formula & space group & experiment & method & result \\
\hline
Fe$_2$Ga$_5$ & I4/mmm & - & DFT (r2SCAN) & ρ 6.94 g/cm^3; signed distance to the hull of all other phases (positive above) 202 meV atom⁻¹; cohesive energy of the solid 3.26 eV per atom; DOS at the Fermi level 0.41 per eV per atom \\
La$_2$O$_2$Te & P-3m1 & La2O2Te (I4/mmm): volume = 22.26 Å³/atom (diffraction) & DFT-PBE & average volume per atom 22.8 Å³/atom \\
cubic RbNbO$_3$ & - & - & r2SCANh & theoretical minimum direct band gap 3.13 eV; ρ 5.76 g/cm^3; signed distance to the hull of all other phases (positive above) 59 meV atom⁻¹ \\
Cs2LuInBr6 & P21/c & - & hybrid DFT (HSE06) & theoretical E$_g$ 3.82 eV \\
Na$_2$CrF$_6$ & P4$_2$/mnm & - & DFT (r2SCAN) & ρ 2.99 g/cm^3; signed distance to the hull of all other phases (positive above) -52 meV atom⁻¹; cohesive energy of the solid 4.16 eV per atom \\
YCoCl$_6$ & R3 & - & r2SCAN+rVV10 & average volume per atom 24.4 Å³/atom \\
OH$_2$SeCl$_2$ & P1 & - & r2SCAN+D4 & net magnetic moment μ 0.00 μ_B/atom \\
Na$_2$NiCoO$_4$ & P2/m & - & r2SCAN+U & average volume per atom 9.6 Å³/atom \\
Mn$_2$PN$_3$ & P1 & - & r2SCAN+rVV10 & average volume per atom 10.7 Å³/atom \\
ordered NaCuSe$_{0.75}$S$_{0.25}$ & P6$_3$/mmc & - & DFT (r2SCAN) & high-frequency dielectric constant ε$_∞$ (r2SCAN) 7.29 \\
CuTiF6 & P-1 & - & DFT (r2SCAN) & largest site-resolved magnetic moment 0.80 Bohr magnetons; saturation magnetization 0.00 T; energy gain of the FM state over the most stable alternative spin configuration -2 meV per magnetic atom \\
Li6MnSb3 & I-4m2 & - & DFT-PBE & ρ 3.77 g/cm^3; signed distance to the hull of all other phases (positive above) 73 meV atom⁻¹; cohesive energy of the solid 2.62 eV per atom; DOS at the Fermi level 0.22 per eV per atom \\
Ba$_3$Br$_2$F$_4$ & I4/mmm & - & PBE0 & theoretical minimum direct band gap 6.94 eV; ρ 5.05 g/cm^3; signed distance to the hull of all other phases (positive above) 4 meV atom⁻¹ \\
HfNi4Be4 & P42/nmc & - & DFT (r2SCAN) & average volume per atom 10.6 Å³/atom \\
Mn$_3$CrO$_6$ & Ia-3 & - & r2SCAN+U & ρ 4.98 g/cm^3; signed distance to the hull of all other phases (positive above) -22 meV atom⁻¹ \\
NaGaTe2 & I4/mcm, No. 140 & - & r2SCANh & theoretical E$_g$ 1.05 eV \\